We ran vdW-DF-cx on MoV2C2 (space group R-3m) and found that its volume is 11 Å³ per atom.

When NbAl (space group P4/nmm) is calculated with PBEsol+DMFT, the largest long-lived d-shell local moment in the paramagnetic state is 0.113 μB, the largest instantaneous d-shell magnetic moment is 1.744 μB and the mass enhancement factor is 1.082.

When CsKPdH2 (space group I4mm) is calculated with DD-r²SCANH, the calculated smallest direct gap is 2.567 eV.

When Ti2WCu (space group P4/mmm) is calculated with r²SCAN+rVV10, the near-Fermi-level density of states (DOS, window half-width ≈ 0.2 eV) is 0.941 states/eV per atom and the ⟨vF⟩ is 3.435 10⁵ m/s.

When Sn2Si3Ge5 (space group R3m) (under +0.75% shear between [0001] and [1-100]) is calculated with r2SCAN meta-GGA, the softest optical mode frequency at q = 0 (negative if unstable) is 40.02 cm⁻¹.

When KF (space group Fm-3m) (-0.8% biaxial strain in the (111) plane) is calculated with PET-OMAD-S (machine-learned potential), the volume is 19 Å³ per atom. Experimentally, unstrained KF (Fm-3m) has a volume of 19.11 Å³/atom (diffraction).

When Y2Fe4SnSi3 (space group Amm2) is calculated with PBEsol+DMFT, the calculated VBM–CBM gap is 0.0 eV.

We ran mBEEF on Zn4S3Se (space group I4/mmm) and found that its ΔEf is -0.5 eV per atom.

When Zr3As2O3 (space group Cmcm) is calculated with B3PW91, the calculated smallest direct gap is 1.202 eV.

We ran r2SCAN meta-GGA on HfMnAu4 (space group P4/mmm) and found that its net magnetic moment μ is 0.7 μB per atom.

When Ni5SiAs (space group P4/mmm) (uniaxial strain ε = +0.5% along [001]) is calculated with SCAN+rVV10, the volume is 11 Å³ per atom.

We ran WC on Sr2AuO2Cl (space group R-3m) and found that its electron band mass is 0.67 mₑ.

We ran r2SCAN meta-GGA on Na2AgCuTe2 (space group P-6m2) and found that its ΔEf is -0.6 eV per atom.

When Pb5SnS5Te (space group P3m1) is calculated with LAK, the calculated smallest direct gap is 0.827 eV.

When SiGe (space group R-3m) (under biaxial strain of +1.5% in the (0001) plane, other dimensions fixed) is calculated with r2SCAN meta-GGA, the energy relative to the unstrained structure is 6.154 meV per atom and the average in-plane stress (σxx + σyy)/2 (tensile > 0) is 3.105 GPa.

When LaCo3Pd2 (space group Cmmm) (-3% uniaxial strain along [010], other dimensions held) is calculated with MACE-MPA-0 (machine-learned potential), the energy relative to the unstrained structure is 8.379 meV per atom and the uniaxial stress (tension positive) is -5.529 GPa.

When GaAl2BAs4 (space group Pmm2) is calculated with PET-OMat-S (machine-learned potential), the ΔEf is -0.2 eV per atom.

When FeSi-type ruthenium monosilicide (uniaxial strain ε = +0.5% along [110]) is calculated with SOGGA11 (remark: without LO-TO splitting), the ω_max(Γ) is 436 cm⁻¹.

We ran HSE06 hybrid DFT on La2GaNiB2N2 (space group P-4m2) and found that its ΔEf is -0.9 eV per atom.

We ran SevenNet-l3i5 (machine-learned potential) on CdMg2STe2 (space group C222) and found that its ΔEf is -0.8 eV per atom.

We ran optPBE-vdW on Pt2SOTe2 (space group Cm) and found that its near-Fermi-level density of states (DOS, window half-width ≈ 0.4 eV) is 0.303 states/eV per atom.

When SBr (space group Aea2) (at a pressure of 6 GPa) is calculated with HSE06+D3, the unit cell dimension a is 13.19 Å, the unit cell dimension b is 5.851 Å, the length of lattice vector c is 4.655 Å, the calculated density is 4.139 g/cm3, the ⟨dNN⟩ is 2.079 Å and the shortest Br nearest-neighbour distance is 2.231 Å. When SBr (Aea2) is measured, a = 13.49, b = 6.788, c = 5.245 Å (diffraction, on the paper's own axes).

When Ga4AlP2As3 (space group R3m) is calculated with SevenNet-l3i5 (machine-learned potential) (remark: without LO-TO splitting), the ω_max(Γ) is 382 cm⁻¹.

We ran DFT (PBEsol) on InGaAl2N4 (space group P-42m) ((110) biaxial strain, ε = +2.4%) and found that its energy relative to the unstrained structure is 15.15 meV per atom and its average in-plane stress (σxx + σyy)/2 (tensile > 0) is 8.504 GPa.

When Au2CuSn (space group R3m) ((10-10) biaxial strain, ε = -0.5%) is calculated with SevenNet-0 (machine-learned potential) (remark: without LO-TO splitting), the ω_max(Γ) is 172 cm⁻¹.

When In4AuSb5 (space group Imm2) is calculated with HSE06 hybrid DFT, the volume is 34 Å³ per atom.

When NbTi3C4 (space group Cmmm) is calculated with HSE06 hybrid DFT, the ΔEf is -1.0 eV per atom.

We ran r2SCAN meta-GGA on KLaO2 (space group P63/mmc) and found that its volume is 19 Å³ per atom. Experiment gives KLaO2 (R-3m) a volume of 18.49 Å³/atom (diffraction).

We ran PBEsol+D3(BJ) on RbBrF2 (space group R-3m) and found that its hole eff. mass (directional harmonic avg.) is 2.446 mₑ.

We ran HSE06 hybrid DFT on Ag2InAlS2Se2 (space group P1) and found that its softest optical mode frequency at q = 0 (negative if unstable) is 34.99 cm⁻¹.

We ran r2SCAN meta-GGA on In2Ge2S7 (space group C2/m) (remark: doubtful: it relaxed to a cell whose proportions differ from the given one's by over 8%) and found that its electron band mass is 0.11 mₑ.

When LiTiIrSn (space group F-43m) is calculated with AM05, the static dielectric constant is 32.